Task: estimate the PET-MAD-S 1.6 (machine-learned potential) result for YAlO3 (R-3c).
Answer: volume 10 Å³ per atom
As measured, YAlO3 (P63/mmc) has a volume of 12.34 Å³/atom (diffraction).